crystal, space group, system, functional, remark, result, measured
ordered AlSb0.5As0.5, P3m1, -, PET-OMat-S (machine-learned potential), without LO-TO splitting, highest phonon wavenumber at q = 0 (without LO–TO splitting) 343 1/cm, -
Ni2Ti2N3F3, R3, -, GGA-PBEsol, doubtful: it includes the strain energy of another functional's geometry, enthalpy of formation -1.4 eV atom⁻¹, -
NaCl-type lutetium monoselenide, -, -, GGA-PBEsol, -, length of lattice vector a 5.548 Å; mass density 9.876 g/cc; mean distance to the closest neighbouring atom 2.774 Å, a = 5.576 Å (diffraction)
zinc-blende aluminum phosphide, F-43m, -1% equibiaxial strain in (110), GGA-PBEsol, -, total (electronic + ionic) dielectric constant 10, "unstrained AlP (zincblende, F-43m): static permittivity = 9.8 (298 K)"
TiTaW2Mo4, P4/mmm, +1.5% equibiaxial strain in (001), GGA-PBEsol, -, ε⊥ (normal to the (001) plane) -1.028 %, -
Cr2CN, P4/mmm, -, r²SCAN, not the ground state, electronic DOS in a window of about ±0.2 eV centered on the Fermi energy 0.385 states/eV per atom; average Fermi velocity 2.760 10⁵ m/s; spin polarisation in the vicinity of the Fermi level 66.43 %; max. atomic spin moment ms 2.339 μ_B, -
ordered GaTe0.25Se0.25S0.5, Pm, -, GW (G0W0 from PBE), -, calculated bandgap energy 2.1 eV, -
ordered AlP0.5As0.5, P3m1, -, PET-OMAD-S (machine-learned potential), -, V/N 22 Å³/atom, -
LuNiFeO4, R3m, +3.6% equibiaxial strain in (0001), r²SCAN, -, magnetization M 1.0 μ_B/atom, -
HfWN2, P-6m2, -2.4% biaxial strain in the (0001) plane, GGA-PBEsol, -, calculated bandgap energy 0.0 eV, -
Sr2ZrSnO6, Fm-3m, -, r²SCAN, -, enthalpy of formation -3.1 eV atom⁻¹, -
Ca2PbSnO6, I4/m, at 6 GPa, GGA-PBE, -, V/N 13 Å³/atom, -
BaSrTiSnO6, Pmmm, -, LDA, -, distance from Sr to its farthest first-shell neighbor 2.822 Å, -
titanium orthosilicate, P63mc, "+1% (0001) biaxial strain, out-of-plane dimension fixed", GGA-PBE, -, energy relative to the unstrained structure 3.130 meV/atom; mean biaxial stress (tension positive) 2.345 GPa, -
Ba2SrTi3O9, Cmmm, at 12 GPa, GGA-PBE, -, conduction-band effective mass 0.57 m₀, -
Ti2SSe3, -, "sheet, on the lattice of Sn2SSe3", GGA-PBE, -, conduction-band effective mass 1.10 m₀, -
boron nitride, Fmm2, -, rev-vdW-DF2, without LO-TO splitting, highest phonon wavenumber at q = 0 (without LO–TO splitting) 1342 1/cm, "BN (hexagonal, AA' stacking, P63/mmc): highest zone-centre phonon = 1366 cm⁻¹ (Raman spectroscopy)"
InAlP2, R3m, -2.4% uniaxial strain along [11-20], r²SCAN, -, V/N 23 Å³/atom, -
Ag2ZnC4N4S4, C2/c, -, GGA-PBEsol, doubtful, hole effective mass (harmonic mean over directions) 3.211 m₀, -
CsAgO, I4/mmm, -, GGA-PBEsol, -, V/N 26 Å³/atom, volume = 26.96 Å³/atom (diffraction)
NaNbO3, R3m, +1.5% biaxial strain in the (0001) plane, PBE+D3(BJ)-ATM+SOC, -, V/N 13 Å³/atom, unstrained NaNbO3 (Pbcm): volume = 11.89 Å³/atom (diffraction)
zinc oxide, -, -, HSE06@PBE, -, calculated smallest direct gap 2.578 eV, "band gap = 3.3 eV (adamantine, 300 K)"
Ti2Ta2Ru5Al, Amm2, [001] axis strained uniaxially by +2%, r²SCAN, doubtful, electronic DOS in a window of about ±0.2 eV centered on the Fermi energy 0.309 states/eV per atom, -
LiPt6Pd, P4/mmm, [001] axis strained uniaxially by -1%, GGA-PBE, -, length of lattice vector a 3.926 Å; unit cell dimension c 7.787 Å; mass density 17.76 g/cc; mean distance to the closest neighbouring atom 2.735 Å; shortest center-to-vertex distance in the Li coordination polyhedron 2.722 Å; distance from Li to its farthest first-shell neighbor 2.776 Å, -
ordered Ga0.5Al0.5As, P3m1, "-2.4% (0001) biaxial strain, out-of-plane dimension fixed", PET-OMat-S (machine-learned potential), -, lowest optical-branch frequency at the BZ center (negative for an imaginary mode) 58.08 1/cm, -
PbCaTi2O6, R3m, -, HSE, -, calculated bandgap energy 3.6 eV, -
NbTiO4, Pmn21, -, GGA-PBE, -, V/N 11 Å³/atom, -
CoNi4Si10, I4/mmm, +1% equibiaxial strain in (001), GGA-PBE, -, electronic DOS in a window of about ±0.4 eV centered on the Fermi energy 0.252 states/eV per atom; energy relative to the unstrained structure 1.044 meV/atom, -
MgGaB2C2, Pmm2, in the MgAlB2C2 lattice, revTPSS, -, electronic DOS in a window of about ±0.2 eV centered on the Fermi energy 0.174 states/eV per atom, -
yttrium hexaboride, Pm-3m, -, PET-OMAD-S (machine-learned potential), -, lowest optical-branch frequency at the BZ center (negative for an imaginary mode) -204.7 1/cm, -
Ru5Rh, Pmm2, [100] axis strained uniaxially by +3%, GGA-PBEsol, -, electronic DOS in a window of about ±0.4 eV centered on the Fermi energy 0.937 states/eV per atom, -
Co2PtNi9, P4/mmm, -, PET-OMat-S (machine-learned potential), -, lowest optical-branch frequency at the BZ center (negative for an imaginary mode) 93.33 1/cm, -